DFT results

Compound	Space group	Case	lab value	Theory	Remark	Result
ordered GaP$_{0.6}$As$_{0.4}$ (1 0 0) surface	Imm2, #44	7.8-Å-thick slab	-	TASK	-	E$_{vac}$ − E$_{CBM}$ 3.52 eV
Ca$_{2}$LaN$_{2}$	R$\bar{3}$m, #166	neutral V$_{La}$ center, 35-atom supercell	-	rVV10	doubtful: the average over energy may be far from the value at the Fermi level itself, and can even change the other way	electronic DOS in a window of about ±0.4 eV centered on the Fermi energy 0.267 states/eV per atom
MnFeS$_{3}$	P2$_{1}$/m, #11	-	-	PBEsol	-	a 5.684 Å; lattice parameter b 3.234 Å; cell length c 7.859 Å; ρ 4.859 g/cm^3; mean NN distance 2.230 Å; β (conventional cell) 101.6 °
Ga$_{3}$Se$_{4}$	P$\bar{4}$3m, #215	neutral C$_{i}$ center, 28-atom simulation cell, Se-rich chemical potentials	-	PBEsol	-	defect formation energy 2.48 eV
monoclinic ZnP$_{2}$	-	Cd$_{Zn}$ center (site 1 of 2), sublattice concentration 1/8	undoped ZnP2 (P21/c): band gap = 1.6 eV (a direct gap, at an unstated temperature, from exciton absorption spectra)	HSE06	-	calculated maximum gap around the Fermi energy 1.343 eV; calculated gap between the highest occupied and lowest unoccupied levels 1.343 eV
BaZn$_{2}$Ga$_{6}$	P4/mmm, #123	neutral V$_{Zn}$ center, 36-atom supercell, elemental reference states	-	PET-OMat-S (machine-learned potential)	-	defect formation energy 0.72 eV
Zn4Se3Te	Pmm2	neutral H interstitial, 32-atom cell, from the pure elements	-	SCAN+rVV10	doubtful: it includes the strain energy of another functional's geometry	defect formation energy 2.31 eV
IrRh2Pt	P4/mmm	(110) surface, 7.6 Å film	-	TM	-	electronic DOS in a window of about ±0.2 eV centered on the Fermi energy 1.510 states/eV per atom
CoGe$_{2}$ (1 0 1) surface	I4/mcm, #140	7.5-Å-thick slab	bulk CoGe2 (phase not stated): band gap = 0 eV (metallic, no gap)	HSEsol	-	calculated energy gap 0.00 eV
PbGe$_{2}$Br$_{6}$	-	neutral V$_{Br}$ center (next to 2 Ge and 1 Pb) in a sheet, 27-atom supercell	-	HISS	-	calculated maximum gap around the Fermi energy 1.895 eV; maximum local spin moment 0.183 Bohr magnetons
Al$_{7}$PSb$_{6}$	I$\bar{4}$m2, #119	-	-	B3PW91	-	calculated maximum gap around the Fermi energy 1.841 eV; calculated gap between the highest occupied and lowest unoccupied levels 1.841 eV
YBiO$_{3}$	C2/c, #15	Zn$_{Bi}$ center, sublattice concentration 1/8	-	r2SCAN+rVV10	doubtful: it includes the strain energy of another functional's geometry	energy of substitution 1.62 eV
BaMgAu	-	(101) film, about 12 Å thick (on the ordered crystal's own axes), with Cu for the outermost Au	-	BEEF-vdW	-	calculated energy gap 0.00 eV
MoCr$_{8}$	I4/mmm, #139	-	-	r2SCAN	doubtful: a missing or small moment may come from starting with too little spin, or none	heat of formation 0.27 eV/atom
Ba$_{6}$Mg$_{2}$In (1 1 0) surface	Fmmm, #69	11.2-Å-thick slab	-	HSE06	-	workfunction 2.44 eV
ordered AlP$_{0.75}$As$_{0.25}$	P3m1, #156	-	-	PET-OMat-S+D3(BJ) (machine-learned potential)	-	heat of formation -0.53 eV/atom